{"formula": "LiMgAlF6", "sg": "P321", "xc": "r²SCAN", "average volume per atom [Å3/atom]": 10}
{"formula": "LaFeGe3", "sg": "I4mm", "observed": "volume = 19.01 Å³/atom (295 K, diffraction)", "xc": "GGA-PBE", "average volume per atom [Å3/atom]": 19}
{"formula": "BaFeGe2O6", "sg": "C2/c", "xc": "r2SCAN+U", "average volume per atom [Å3/atom]": 14}
{"formula": "Be5Al3B4", "sg": "I-42m", "xc": "GGA-PBE", "average volume per atom [Å3/atom]": 10}
{"formula": "BaW3N6", "sg": "P6_3/m", "xc": "r²SCAN", "average volume per atom [Å3/atom]": 16}
{"formula": "ErCo2B2", "sg": "C2/c", "xc": "GGA-PBE", "average volume per atom [Å3/atom]": 12}
{"formula": "HoV2Ru4Ge2", "sg": "P4/mmm", "xc": "GGA-PBE", "average volume per atom [Å3/atom]": 16}
{"formula": "Ca3N2", "sg": "Ia-3", "xc": "r²SCAN", "average volume per atom [Å3/atom]": 19}
{"formula": "ScIr2In", "sg": "Fm-3m", "xc": "r²SCAN", "average volume per atom [Å3/atom]": 17}
{"formula": "K3NaPt2As4", "sg": "Pmmn", "xc": "r2SCAN+rVV10", "average volume per atom [Å3/atom]": 26}
{"formula": "KAlTe2", "sg": "I4/mcm", "xc": "HSEsol", "average volume per atom [Å3/atom]": 31}
{"formula": "RbFeF3", "sg": "P4/mmm", "xc": "r2SCAN+U", "average volume per atom [Å3/atom]": 15}
{"formula": "TlBa2PaO6", "sg": "R-3", "xc": "r²SCAN", "average volume per atom [Å3/atom]": 17}
{"formula": "AgFeOF2", "sg": "Pmma", "xc": "r2SCAN+U", "average volume per atom [Å3/atom]": 12}
{"formula": "Bi2AlS4I", "sg": "C2/m", "xc": "optB86b-vdW", "average volume per atom [Å3/atom]": 26}
{"formula": "LaNi3N", "sg": "Pm-3m", "xc": "r²SCAN", "average volume per atom [Å3/atom]": 13}
{"formula": "La2CrN3", "sg": "Immm", "xc": "r²SCAN", "average volume per atom [Å3/atom]": 15}
{"formula": "LaSnSi", "sg": "Cmcm", "xc": "r²SCAN", "average volume per atom [Å3/atom]": 27}
{"formula": "BaMoS4", "sg": "I4_1/a", "xc": "r²SCAN", "average volume per atom [Å3/atom]": 29}
{"formula": "W3N5H3", "sg": "R3m", "xc": "HSE", "average volume per atom [Å3/atom]": 9}
{"formula": "HoTiTa3C5", "sg": "R3m", "case": "no spin", "xc": "GGA-PBE", "average volume per atom [Å3/atom]": 12}
{"formula": "TmHf5NiGe2", "sg": "Amm2", "xc": "r²SCAN", "average volume per atom [Å3/atom]": 20}
{"formula": "P3O4F5", "sg": "Cm", "xc": "r2SCAN+D4", "average volume per atom [Å3/atom]": 16}
{"formula": "RbScO2", "sg": "P-6m2", "observed": "RbScO2 (P63/mmc): volume = 14.63 Å³/atom (diffraction)", "xc": "HSE", "average volume per atom [Å3/atom]": 14}
{"formula": "CeFe4B4", "sg": "P42/n", "xc": "r²SCAN", "average volume per atom [Å3/atom]": 11}
{"formula": "ZnMnO2", "sg": "R-3m", "xc": "r²SCAN", "average volume per atom [Å3/atom]": 10}
{"formula": "vacancy-ordered double perovskite Cs2WCl6", "sg": "Fm-3m", "observed": "volume = 29.87 Å³/atom (293 K, diffraction)", "xc": "r2SCAN+U", "average volume per atom [Å3/atom]": 31}
{"formula": "LuUF8", "sg": "P-4", "xc": "r2SCAN+U", "average volume per atom [Å3/atom]": 12}
{"formula": "Mn3GaN3", "sg": "Cm", "xc": "r²SCAN", "average volume per atom [Å3/atom]": 12}
{"formula": "MnAuTe4", "sg": "P2/m", "xc": "r²SCAN", "average volume per atom [Å3/atom]": 29}
{"formula": "magnesium metavanadate", "sg": "I4/mmm", "case": "nonmagnetic calculation", "observed": "MgV2O6 (C2/m): volume = 11.28 Å³/atom (diffraction)", "xc": "r2SCAN+U", "average volume per atom [Å3/atom]": 28}
{"formula": "CeYGa4", "sg": "P6/mmm", "xc": "r²SCAN", "average volume per atom [Å3/atom]": 22}